First-principles data

- AlB₅N₆ (space group Amm2): PBE+D3 atomic volume 10.1 Å³/atom
- ordered TiSi₀.₅Ge₀.₅ (space group Pmmm): GGA-PBE density of states within about 0.2 eV of the Fermi energy 0.585 states/eV per atom
- LaCu₃Pt₂ intermetallic (space group P6/mmm): vdW-DF2 density of states within about 0.2 eV of the Fermi energy 0.265 states/eV per atom
- ordered Hf₀.₄Zr₀.₆C (space group R-3m): MACE-MPA-0 (machine-learned potential) min. optical phonon freq. at Γ (imag. as negative) 88.24 cm-1
- RuO2 (space group P42/mnm), +0.5% uniaxial strain along [001]: GGA-PBEsol atomic volume 10.3 Å³/atom [experimental value: unstrained RuO2 (P42/mnm): volume 10.45 Å³/atom (diffraction)]
- In₂AlP₃ (indium aluminum phosphide) (space group P-3m1), P3m1 order with 33% unlike pairs: LAK density of states within about 0.4 eV of the Fermi energy 0.332 states/eV per atom
- Sc₂GaN₃ (scandium gallium nitride) (space group P-3m1), +2.4% biaxial strain in the (0001) plane: PET-MAD-S 1.6 (machine-learned potential) atomic volume 11.0 Å³/atom
- LaScAl₂O₆ (lanthanum scandium aluminum oxide) (space group P-3m1): revTPSS electron band mass 0.39 m_e
- ordered In₀.₂₅Ga₀.₇₅As₀.₇₅Sb₀.₂₅ (space group Cm), +1.5% uniaxial strain along [001]: GGA-PBEsol atomic volume 25.8 Å³/atom
- ordered Ta₀.₅Nb₂.₅CN₂ (space group C2/m), -1.6% biaxial strain in the (010) plane: PET-OMAD-S (machine-learned potential) atomic volume 10.5 Å³/atom
- ordered ZrGe₀.₅Si₁.₅ (space group C2): GGA-PBE calculated band gap 0.00 eV
- GdPd3 (space group Pm-3m), +0.8% biaxial strain in the (110) plane: r²SCAN (remark: doubtful) density of states within about 0.2 eV of the Fermi energy 0.335 states/eV per atom, spin polarization near the Fermi level -1.64 %
- K₃Cl₂Br (space group P-6m2), on the lattice of Rb3Cl2Br: GGA-PBE static dielectric constant κ 9.9
- ordered Zr₀.₂₅Ti₀.₇₅O₂ (space group Cmmm): GGA-PBE atomic volume 11.3 Å³/atom
- ordered InP₀.₂₅As₀.₅Sb₀.₂₅ (space group R3m): PET-MAD-S 1.6 (machine-learned potential) elastic stiffness constant C44 22.14 GPa, polycrystalline Poisson's ratio ν (Hill average) 0.303, calculated Vickers hardness (empirical relation) 3.711 GPa, vL (polycrystal) 4.006 km s⁻¹, speed of sound (shear waves, polycrystal) 2.131 km s⁻¹, θD^el 230.2 K
- NbSi5C3Ge3 (space group P3m1), +3.6% biaxial strain in the (0001) plane, other dimensions held: GFN1-xTB (tight binding) density of states within about 0.4 eV of the Fermi energy 0.533 states/eV per atom, strain energy per atom 26.15 meV/atom, average in-plane normal stress (+ tensile, − compressive) 6.457 GPa
- TiFe3Co2 (space group Cmmm): GGA-PBE (remark: doubtful) a 4.004 Å, b-axis length 12.17 Å, unit cell dimension c 2.951 Å, density 7.698 g/cm^3, mean nearest-neighbour distance 2.465 Å, smallest first-neighbour distance of cobalt 2.454 Å
- Y₃InN₄ (yttrium indium nitride) (space group C2/m): GGA-PBE atomic volume 14.4 Å³/atom
- RuCu intermetallic (space group Cmmm): GGA-PBEsol density of states within about 0.2 eV of the Fermi energy 1.298 states/eV per atom, ⟨vF⟩ 3.572 10⁵ m/s
- rock-salt ZrN (space group Fm-3m), -1.5% biaxial strain in the (001) plane: LDA (remark: without LO-TO splitting) top zone-centre optical mode 559 cm-1
- beta-GeTe: SevenNet-0 (machine-learned potential) atomic volume 27.1 Å³/atom [experimental value: volume 26.81 Å³/atom (diffraction)]
- SnSi₅ (tin silicide) (space group Imm2): LDA calculated band gap 0.30 eV
- γ-AlTi (space group P4/mmm): GGA-PBE atomic volume 16.2 Å³/atom
- BiGaAl₂Sb₄ (bismuth gallium aluminum antimonide) (space group P-4m2): RPBE E_f -0.05 eV per atom
- Zr5CN4 (space group C2/m), +3% biaxial strain in the (001) plane: GGA-PBEsol density of states within about 0.2 eV of the Fermi energy 0.304 states/eV per atom, average in-plane normal stress (+ tensile, − compressive) 14.69 GPa
- PbLaTi2O6 (space group R32): SCAN (remark: doubtful: it includes the strain energy of another functional's geometry) E_f -3.13 eV per atom
- B1 HfN: rev-vdW-DF2 density of states within about 0.2 eV of the Fermi energy 0.308 states/eV per atom, ⟨vF⟩ 10.76 10⁵ m/s, shear modulus (VRH average) 161.7 GPa, isotropic Young's modulus in the Voigt–Reuss–Hill (VRH) scheme 407.4 GPa, elastic stiffness constant C11 627.7 GPa, elastic stiffness constant C12 110.2 GPa [experimental value: shear modulus 174 GPa (rock salt), Young's modulus 411 GPa (rock salt), C11 679 GPa (295 K, neutron scattering), C12 119 GPa (295 K, neutron scattering)]
- ScSi₂NbO₈ (space group I-4m2), -2.4% biaxial strain in the (110) plane: r²SCAN a 6.509 Å, unit cell dimension c 5.779 Å, density 4.374 g/cm^3, mean nearest-neighbour distance 1.688 Å, smallest first-neighbour distance of scandium 2.102 Å, longest Sc–X distance (X = first-shell neighbor) 2.255 Å
- YPtBi (space group F-43m), -1.5% biaxial strain in the (111) plane: LDA calculated band gap 0.00 eV
- LiGaO₂ (lithium gallium oxide) (space group I4₁/amd): TPSS electron band mass 0.33 m_e
- K₂SbNbO₆ (space group Pmm2): HSE03 calculated band gap 2.02 eV
- In₂AlN₃ (indium aluminum nitride) (space group Imm2), -3.6% uniaxial strain along [001]: GGA-PBEsol (remark: without LO-TO splitting) top zone-centre optical mode 675 cm-1